compound	symmetry	system	theory	remark	result	observed
cubic Sr₂Si	-	-	DFT (r2SCAN)	-	theoretical density 3.05 g/cm3; ΔE vs. competing phases 6 meV/atom; crystal binding energy relative to isolated atoms 3.21 eV atom⁻¹	-
ZnErAsO	P4/nmm, #129	-	DFT (r2SCAN)	-	V/N 17 A^3/atom	-
Sn₂Zn₂As₃P	C2, #5	-	r²SCAN+rVV10	-	theoretical density 5.34 g/cm3; ΔE vs. competing phases 2 meV/atom; crystal binding energy relative to isolated atoms 3.13 eV atom⁻¹	-
Al₂CaSe₂S₂	Ama2, #40	(100) face	DFT (r2SCAN)	may be polar	specific surface energy 1.2 J/m²	-
cubic Ag₃PO₄	-	-	DFT (r2SCAN)	-	V/N 14 A^3/atom	volume 13.68 Å³/atom (diffraction)
copper beryllium gallium selenide CuBeGaSe₃	Cc, #9	reaction: uptake_O2	the RPA on a reaction (on r²SCAN's orbitals)	-	RPA-calculated energy liberated on incorporation of O₂ 8.37 eV per molecule	-
cesium magnesium arsenide CsMgAs	P4/nmm, #129	-	hybrid DFT (HSE06)	-	calculated smallest direct band-gap energy E_g,dir 1.88 eV	-
ZrSeS	P21/m	-	r²SCAN+rVV10	-	heat of formation -1.7 eV atom⁻¹	-